{"compound": "W₂MoSi₆", "space_group": "C222", "system": "+0.5% biaxial strain in the (001) plane", "method": "PET-OMAD-S+D3(BJ) (machine-learned potential)", "remark": "without LO-TO splitting", "highest Γ-point phonon frequency [cm^-1]": 432}
{"compound": "ordered Sn₀.₅Ge₀.₅S₂", "system": "ultrathin sheet, on the lattice of SnGeSe4", "method": "HSE", "theoretical minimum direct energy gap [eV]": 1.994}
{"compound": "WC-type molybdenum monophosphide", "method": "BLYP", "N(E) within ~0.2 eV of EF [states/eV per atom]": 0.454, "mean Fermi velocity ⟨vF⟩ [10⁵ m/s]": 5.422}
{"compound": "rhombohedral Sb", "space_group": "R-3m", "system": "+1.5% uniaxial strain along [0001], other dimensions held", "method": "GGA-PBE", "lowest optical phonon frequency at Γ (imaginary shown as negative) [cm^-1]": 108.3}
{"compound": "pyrochlore Hg₂Ta₂O₇", "method": "GGA-PBEsol", "volume [Å³/atom]": 13}
{"compound": "SiMoTa₂O₈", "space_group": "P4̄m2", "method": "PET-OMat-S (machine-learned potential)", "lowest optical phonon frequency at Γ (imaginary shown as negative) [cm^-1]": -171.4}
{"compound": "NaSrP", "space_group": "P6̄2m", "system": "+1% biaxial strain in the (0001) plane", "method": "GGA-PBE", "theoretical minimum direct energy gap [eV]": 1.131}
{"compound": "Hg3P2", "space_group": "Pn-3m", "method": "GGA-PBEsol", "E_form [eV per atom]": 0.4}
{"compound": "HgZnTe2", "space_group": "P-4m2", "method": "GGA-PBE", "volume [Å³/atom]": 33}
{"compound": "bismuth iron oxide", "space_group": "R3m", "method": "revTPSS", "magnetic moment [μB per atom]": 0.7, "expt.": "BiFeO3 (perovskite): saturation moment per atom = 0.01 μB (in a saturating field, 5 K, weak ferromagnetism of canted antiferromagnet, epitaxial film, SQUID magnetometry)"}
{"compound": "B2 CoFe", "space_group": "Pm3̄m", "method": "GGA-PBE", "C12 [GPa]": 154.9, "C44 [GPa]": 130.3, "maximum site-projected spin moment [μB]": 2.769, "Poisson's ratio (Voigt–Reuss–Hill average)": 0.292, "polycrystalline longitudinal sound velocity [km s⁻¹]": 6.154, "S-wave velocity of the polycrystalline material [km s⁻¹]": 3.333, "expt.": "ordered moment = 2.9 μB (for Fe)"}
{"compound": "BaBrI", "space_group": "F4̄3m", "method": "GW (G₀W₀@PBEsol)", "theoretical minimum direct energy gap [eV]": 6.013, "expt.": "BaBrI (Pnma): band gap = 5.58 eV (measured exciton peak)"}
{"compound": "rosiaite-type lead metaantimonate", "system": "+1.6% biaxial strain in the (10-10) plane", "method": "PET-OMat-S (machine-learned potential)", "E(ε) − E(0) [meV per atom]": 3.592, "half-trace of the in-plane stress tensor (compression negative) [GPa]": 2.326}
{"compound": "ScHf₂TaO₈", "space_group": "I4̄", "system": "+3% biaxial strain in the (001) plane, other dimensions held", "method": "rSCAN", "average electron effective mass [m₀]": 1.79}
{"compound": "S", "space_group": "Pmma", "method": "GGA-PBEsol", "theoretical Eg [eV]": 0.0, "expt.": "S (Fddd): band gap = 2.5 eV"}
{"compound": "ZrAgTeSe", "space_group": "R3m", "method": "BLYP", "theoretical Eg [eV]": 0.0}
{"compound": "HfZr₂NbO₈", "space_group": "I4̄", "method": "GGA-PBEsol", "E_form [eV per atom]": -3.3}
{"compound": "ordered GaTe₀.₂₅Se₀.₇₅", "space_group": "P3m1", "system": "+2.4% uniaxial strain along [11-20], other dimensions held", "method": "PBE+D3(BJ)", "theoretical minimum direct energy gap [eV]": 0.306}
{"compound": "CuPt-ordered GaP₀.₅As₀.₅", "system": "+2% uniaxial strain along [11-20]", "method": "PBE0@PBE", "theoretical Eg [eV]": 2.0, "expt.": "unstrained GaP0.5As0.5 (alloy, F-43m): band gap = 2.0 eV (300 K)"}
{"compound": "tetragonal lead titanium oxide", "space_group": "P4mm", "method": "GGA-PBE", "theoretical minimum direct energy gap [eV]": 2.378}
{"compound": "InGa4AlN6", "space_group": "Cm", "method": "GFN1-xTB (tight binding)", "K0 [GPa]": 94}
{"compound": "iron dibromide", "system": "ultrathin sheet", "method": "MS2", "N(E) within ~0.2 eV of EF [states/eV per atom]": 0.859, "spin polarisation of the electronic states near the Fermi level [%]": -100, "maximum site-projected spin moment [μB]": 3.463}
{"compound": "InGe₂N", "space_group": "P6₃/mmc", "method": "GGA-PBE", "crystal density [g/cm3]": 6.482, "average distance from each atom to its closest neighbor [Å]": 2.472, "a-axis lattice constant [Å]": 3.120, "c-axis length [Å]": 16.66, "average distance from the Ge site to its 3 nearest neighbors [Å]": 2.256}
{"compound": "MgW2", "space_group": "Fd-3m", "method": "r²SCAN", "volume [Å³/atom]": 18}